crystal  space group  method  result  experiment
As  P2/m  DFT (PBEsol)  atomic volume 21.0 Å³/atom  As (R-3m): volume = 21.52 Å³/atom (299 K, diffraction)
Li2Ti2WOF14  C2  hybrid DFT (HSE06)  computed band gap 5.79 eV  -
La₂Zn₁₇ intermetallic  R3̄m  DFT (PBE)  mass density 7.19 g/cm^3; energy above the convex hull of competing phases -3 meV atom⁻¹; cohesive energy Ec 1.70 eV per atom; Fermi-level density of states 0.24 per eV per atom  -
lithium bismuth oxide (LiBiO₂)  P4/nmm  r²SCAN+D4  formation energy -1.57 eV per atom  -
ThCaB₂N₄  R32  r²SCAN+rVV10  atomic volume 11.8 Å³/atom  -
YRh₂Bi intermetallic  Fm3̄m  DFT (r2SCAN)  mass density 10.96 g/cm^3; cohesive energy Ec 4.87 eV per atom; Fermi-level density of states 1.07 per eV per atom  -
hexagonal Na₃Sb  P6₃/mmc  DFT (PBE)  computed smallest direct band-gap energy Eg,dir 0.39 eV  band gap = 1.1 eV (hexagonal, Na3As type, n-type)
Ti3As2Te2  R-3m  linear response in PBEsol  λ 0.41  -